| Formula | Symmetry | System | Functional | Volume per atom [Å3/atom] | experiment |
|---|---|---|---|---|---|
| barium indate (Ba2In2O5) | Ima2 | - | DFT (r2SCAN) | 17.1 | volume = 16.97 Å³/atom (diffraction) |
| Al4Ni3Ag | P-4m2 | - | DFT (PBEsol) | 13.2 | - |
| Ti2SnS3Se3 | P3m1 | -0.5% uniaxial strain along [1-100] | BEEF-vdW | 24.1 | - |
| Pb5Sn2Se2Te5 | R3m | at 1 GPa | DFT (PBEsol) | 30.6 | - |
| LuGaB2O6 | R-3 | +3% biaxial strain in the (0001) plane | DFT (PBEsol) | 10.2 | - |
| arsenic (As) | Pm-3m | - | r2SCAN+D3(BJ) | 19.7 | As (R-3m): volume = 21.52 Å³/atom (299 K, diffraction) |
| Ga2TeSe | P3m1 | - | rev-vdW-DF2 | 27.7 | - |
| Na2TeF6 | P312 | - | PET-MAD-S 1.6+D3(BJ) (machine-learned potential) | 14.7 | - |
| La5Ge4 | C2/m | - | PET-OMAD-S (machine-learned potential) | 26.8 | La5Ge4 (Pnma): volume = 28.46 Å³/atom (diffraction) |
| C8H5FN4 | P-1 | at 3 GPa | rVV10 | 8.7 | - |
| C6H11Cl3O2 | P21/c | - | DFT (LDA) | 9.1 | volume = 10.45 Å³/atom (223 K, diffraction) |
| Zn3Sn3Se2Te4 | C2/m | - | DFT (PBEsol) | 25.2 | - |
| Zr4C2NO | R-3m | - | DFT (r2SCAN) | 12.6 | - |
| Mo3W3Si2 | R32 | +2% biaxial strain in the (0001) plane | HSEsol+SOC | 14.6 | - |
| monoclinic hafnium oxide | P2_1/c | -1.5% biaxial strain in the (001) plane | DFT (PBEsol) | 11.1 | unstrained HfO2 (P21/c): volume = 11.53 Å³/atom (diffraction) |
| bismuth oxyselenide (Bi2O2Se) | I4/mmm | +1.5% uniaxial strain along [100] | DFT (r2SCAN) | 18.7 | unstrained Bi2O2Se (I4/mmm): volume = 18.49 Å³/atom (diffraction) |
| TiSnPtS6 | R3 | +1% biaxial strain in the (0001) plane | rev-vdW-DF2 | 20.9 | - |
| La3CuPbS7 | P6_3 | - | DFT (PBEsol) | 22.8 | - |
| EuNiGa6 | P4/mmm | - | optPBE-vdW | 18.7 | - |
| gamma-cesium lead iodide | Pnma | -0.75% biaxial strain in the (001) plane | DFT (r2SCAN) | 46.2 | unstrained CsPbI3 (Pnma): volume = 44.39 Å³/atom (293 K, diffraction) |
| TaW3Pt2 | Cmmm | - | hybrid DFT (HSE06) | 15.8 | - |
| V | Im-3m | - | PET-OMat-S (machine-learned potential) | 13.4 | volume = 13.82 Å³/atom (diffraction) |
| urea (CH4N2O) | - | - | SevenNet-0+D3(BJ) (machine-learned potential) | 8.8 | volume = 9.11 Å³/atom (293 K, diffraction) |
| Ru3CuGa4 | R-3m | - | DFT (PBEsol) | 13.3 | - |
| Sr2Ni4Mg3Zn3 | Cmmm | - | AM05 | 17.9 | - |
| Mg2RuCu | P4/mmm | +2% biaxial strain in the (110) plane | DFT (r2SCAN) | 15.2 | - |
| V2Re2Mo3 | C2/m | - | DFT (PBEsol) | 14.4 | - |
| BaSiO3 | R-3m | +0.75% biaxial strain in the (0001) plane | DFT (PBEsol) | 11.8 | - |
| Y3ScGeBiTe2 | Pm | - | DFT (r2SCAN) | 28.2 | - |
| Rh2Pt5 | C2/m | -1% uniaxial strain along [100] | PET-OMAD-S (machine-learned potential) | 14.5 | - |
| AlNi7 | P2/m | - | BEEF-vdW | 11.3 | - |
| Li3TeS3F | R3m | - | DFT (PBEsol) | 20.2 | - |